compound  symmetry  system  method  remark  result  lab value
Fe4Co2PtNi3 intermetallic  Amm2  -  PET-OMat-S (machine-learned potential)  -  minimum optical phonon frequency ω_min at the Γ point (imaginary modes negative) 100.6 cm⁻¹  -
Sn2GeTe6  R-3  -  r²SCAN+rVV10  doubtful  DOS within ~0.2 eV of E_F 0.493 states/eV per atom  -
MgPdGa intermetallic  I4mm  -  r²SCAN  -  DOS within ~0.2 eV of E_F 0.270 states/eV per atom; average electron speed at the Fermi level 8.847 10⁵ m/s; G_VRH 42.27 GPa; Young's modulus (Voigt–Reuss–Hill average) 110.4 GPa; elastic constant C11 132.3 GPa; elastic constant C12 102.3 GPa  -
MoS2  Pa-3  at 2 GPa  r²SCAN+rVV10+SOC  -  net magnetization 0.67 μB/atom  -
Sc6Ru3Pd2 intermetallic  Immm  -  r²SCAN  -  volume 18.0 Å³/atom  -
molybdenum chromium palladium nitride (Mo2CrPdN)  P4/mmm  -  TPSS  -  DOS within ~0.2 eV of E_F 0.852 states/eV per atom; spin polarization near the Fermi level 8.05 %; largest atomic spin magnetic moment 1.635 μB  -
KLaS2  R-3m  -  HSE  -  computed band gap E_g 3.53 eV  KLaS2 (R-3m): band gap = 3.82 eV (doped, band edge in photoluminescence excitation)
NaCN  R3m  -  HSE  -  heat of formation -0.14 eV atom⁻¹  NaCN (cubic, Fm-3m): formation enthalpy = -90 kJ/mol (298 K)
Ta11Cr intermetallic  Cmmm  +1.6% (100) biaxial strain  GGA-PBEsol  -  volume 17.4 Å³/atom  -
Y2AuPd3 intermetallic  P4mm  uniaxial strain ∥ [100]: +1.5%  r²SCAN  -  length of lattice vector c 8.938 Å; D_calc 9.796 g/cm^3; mean nearest-neighbor separation 2.940 Å; shortest Au–neighbor distance in the first coordination shell 2.963 Å; longest Au–neighbour distance in the first coordination sphere 3.009 Å; mean lateral strain ε_lat -0.567 %  -
SrRuO3  Pnma  -  rMS-RPBEl  -  DOS within ~0.4 eV of E_F 0.823 states/eV per atom  -
B6As5Sb  Cm  -  GGA-PBEsol  -  volume 14.3 Å³/atom  -
Rb2CaSe2O8  R-3m  -  OFR2  -  heat of formation -1.54 eV atom⁻¹  -
CuAl3 intermetallic  P63/mmc  -  LDA  -  DOS within ~0.2 eV of E_F 0.394 states/eV per atom  -
lithium tantalum oxide (Li7TaO6)  R3  -  evGW0@r²SCAN  -  computed E_g^dir 7.629 eV  -
scandium zinc aluminum oxide (ScZn3AlO6)  R3m  at 3 GPa  GGA-PBEsol  -  volume 11.0 Å³/atom  -
monoclinic CuO  C2/c  -  r²SCAN  -  volume 10.8 Å³/atom  volume = 10.11 Å³/atom (diffraction)
Li2BaSiO4  I-42m  -  GW (G0W0 from HSE06)  -  computed E_g^dir 7.579 eV; median of the optical transition energies 13.90 eV  -
Y2W intermetallic  I4/mmm  at 4 GPa  HSE03  without LO-TO splitting  ω_max(Γ) 185 cm⁻¹  -
mercury indium gallium telluride (HgInGa4Te8)  P-42m  -  HSE  -  computed band gap E_g 0.00 eV  -
ZnAu2Ga  P63/mmc  on the lattice of MgAu2Ga  r²SCAN  -  DOS within ~0.2 eV of E_F 0.193 states/eV per atom  -
barium hafnium selenide (Ba3Hf2Se7)  I4/mmm  -  LDA  doubtful: it includes the strain energy of another functional's geometry  heat of formation -1.79 eV atom⁻¹  -
iron gallium carbide (Fe3GaC2)  P63/mmc  -  HISS  -  computed band gap E_g 0.00 eV  -
Fe2PtCu2Ni2 intermetallic  C2/m  -  r²SCAN  -  DOS within ~0.2 eV of E_F 0.692 states/eV per atom; spin polarization near the Fermi level -57.84 %; largest atomic spin magnetic moment 3.163 μB  -
TiZr3SSe7  P3m1  -  rev-vdW-DF2  doubtful: it includes the strain energy of another functional's geometry  heat of formation -1.34 eV atom⁻¹  -
Co2FePd intermetallic  P4/nmm  -  LDA  without LO-TO splitting  ω_max(Γ) 282 cm⁻¹  -
MgSnP2O8  C2/m  +1% biaxial strain in the (010) plane  r²SCAN  -  a 7.988 Å; b-axis length 5.238 Å; length of lattice vector c 6.604 Å; D_calc 4.003 g/cm^3; mean nearest-neighbor separation 1.605 Å; shortest Mg–neighbor distance in the first coordination shell 1.962 Å  -
SnNi2SeS2  C2/m  -  r²SCAN  -  heat of formation -0.38 eV atom⁻¹  -
lead ruthenium tantalum oxide (Pb2RuTaO6)  P4/mmm  -  r²SCAN  -  DOS within ~0.2 eV of E_F 0.214 states/eV per atom; spin polarization near the Fermi level -94.36 %; largest atomic spin magnetic moment 0.767 μB  -
cobalt nitride (Co3N)  P6322  spins antiparallel between neighbouring (0001) planes  LDA  -  DOS within ~0.2 eV of E_F 1.478 states/eV per atom; largest atomic spin magnetic moment 0.794 μB  -
Nb2VAu2 intermetallic  I4/mmm  -  HSE  -  volume 16.6 Å³/atom  -
ordered PuAs0.75P0.25  Pm-3m  under biaxial strain of +1.5% in the (001) plane, other dimensions fixed  AM05  -  computed band gap E_g 0.00 eV  -